Sb3Br2F16 (C2/c): calculated and measured properties

Volume: calculated: r²SCAN+rVV10 15.99 Å³/atom | expt.: 17.82 Å³/atom (diffraction)